Computed values

Formula; Space group; Case; measured; Method; Remark; Result
SnSi4O9; C2; at 1.5 GPa; -; r²SCAN0; -; theoretical smallest direct gap 5.401 eV
SiO2; P6_322, No. 182; -3% uniaxial strain along [1-100], other dimensions held; unstrained SiO2 (P42/mnm): optical gap = 8.75 eV (single crystal, 290 K, optical absorption threshold); PBEsol+D3(BJ); -; theoretical smallest direct gap 6.069 eV
La2ScAlO6; C2/m, No. 12; -; -; CAM-B3LYP; -; theoretical smallest direct gap 8.777 eV
triclinic NbS3; -; +1.6% biaxial strain in the (001) plane; unstrained NbS3 (type II, P21/m): band gap = 0.38 eV (Peierls (CDW) gap 2Δ, below the Peierls transition, resistivity); r²SCAN+D3(BJ); -; theoretical smallest direct gap 0.747 eV
ordered Ga0.75Al0.25Se0.625S0.375; P3m1, No. 156; -; -; CAM-B3LYP; -; theoretical smallest direct gap 4.965 eV
PbGe4SiN8; I-4, No. 82; +0.8% uniaxial strain along [001]; -; TASK; -; theoretical smallest direct gap 2.272 eV
NbOI2; C2/m, No. 12; -; -; HSE06+D3; -; theoretical smallest direct gap 1.606 eV
MgSnPSb; I2_12_12_1, No. 24; on the lattice of MgSnPAs; -; r2SCAN; -; theoretical smallest direct gap 0.915 eV
NaYSSe; R3m, No. 160; -; -; PBEsol+SOC; -; theoretical smallest direct gap 2.645 eV
Ca2CdPSb; Cmc21; +1% uniaxial strain along [100]; -; PBEsol0; -; theoretical smallest direct gap 1.939 eV
Ag3NbS3Te; R3m, No. 160; -; -; HSE12s; -; theoretical smallest direct gap 2.716 eV
Cu2ZnSiSe4; Pmn2_1, No. 31; +2% biaxial strain in the (010) plane; unstrained Cu2ZnSiSe4 (wurtz-stannite, Pmn21): smallest direct gap = 2.35 eV (300 K); r²SCANh; -; theoretical smallest direct gap 1.463 eV
In4SiO8; C2/m; on the lattice of Y4SiO8; -; HSE06; -; theoretical smallest direct gap 2.447 eV
Rb2Ag2ZrSe4; C222; -; -; WC; -; theoretical smallest direct gap 1.888 eV
Ge2H4O2SSe; Pc, No. 7; -; -; RS-DDH; -; theoretical smallest direct gap 4.554 eV
LaBiIn2O6; Pmn2_1, No. 31; +0.5% biaxial strain in the (010) plane; -; HSE06; -; "theoretical smallest direct gap 4.073 eV; median energy of the optical transitions 7.867 eV"
BTe3O3F15; P63/m; -; -; rVV10; -; theoretical smallest direct gap 3.425 eV
Al5As4Bi; I-4, No. 82; -; -; HSE06; -; "theoretical smallest direct gap 2.229 eV; shear modulus (Hill average) 40.41 GPa; Young's modulus (Hill average) 101.4 GPa; elastic constant C11 114.8 GPa; elastic constant C12 41.72 GPa; elastic constant C13 50.43 GPa"
HgGa4As4S; R3m, No. 160; +2.4% biaxial strain in the (10-10) plane; -; HLE17; doubtful: the gap is so narrow that the bands may be crossed or inverted; theoretical smallest direct gap 0.137 eV
SnPSe; Pnna, No. 52; -; -; N12-SX; -; theoretical smallest direct gap 2.167 eV
AgAuCl4; C2/m, No. 12; +3% uniaxial strain along [001]; -; GLLB-SC; -; theoretical smallest direct gap 1.982 eV
CdGeP2; P-4m2, No. 115; on the lattice of CdSnP2; unstrained CdGeP2 (I-42d): band gap = 1.72 eV; mTASK; doubtful: the gap is so narrow that the bands may be crossed or inverted; theoretical smallest direct gap 0.054 eV
LiCuZnHfS4; P222, No. 16; -2% uniaxial strain along [010]; -; TPSS; -; theoretical smallest direct gap 1.460 eV
BeCdZnSe3; Imm2, No. 44; -; -; mBEEF; -; theoretical smallest direct gap 2.099 eV